DFT results

At the MACE-MPA-0 (machine-learned potential) level, Ag3In4 (I4/mmm) (-1.5% uniaxial strain along [001]) shows a volume of 22.8 Å³/atom.
According to DFT-PBE, MoN2W (No. 187) (-1% biaxial strain in the (0001) plane) has a volume of 10.2 Å³/atom.
According to revPBE+D3(BJ), thortveitite-type Ge2In2O7 (at 5 GPa) has a volume of 12.8 Å³/atom. Measurements on Ge2In2O7 (C2/m) at ambient pressure find a volume of 12.54 Å³/atom (diffraction).
According to DFT (r2SCAN), TiWAl2 (I4/mmm) has a volume of 15.4 Å³/atom.
At the DFT-PBEsol level, Ni3Pd (P-3m1) shows a volume of 11.6 Å³/atom.
According to DFT (r2SCAN), Pb3S2Se4Zn3 (No. 99) has a volume of 24.4 Å³/atom.
At the DFT-PBE level, CdO6Sn2Zn (No. 146) (R3 order with 23% unlike pairs) shows a volume of 13.0 Å³/atom.
At the vdW-DF-C09 level, Cd3Se8Sn5 (No. 42) shows a volume of 26.7 Å³/atom.
According to MACE-MPA-0 (machine-learned potential), O2PbSV (No. 123) (at 3 GPa) has a volume of 15.6 Å³/atom.
At the DFT-PBEsol level, AlO3Y (No. 167) (at 2 GPa) shows a volume of 10.0 Å³/atom. When AlO3Y (P63/mmc) at ambient pressure is measured, the volume is 12.34 Å³/atom (diffraction).
At the DFT-PBEsol level, C2SiZr (No. 8) shows a volume of 13.1 Å³/atom.
According to DFT-PBEsol, BaO6Zr3 (No. 155) has a volume of 13.6 Å³/atom.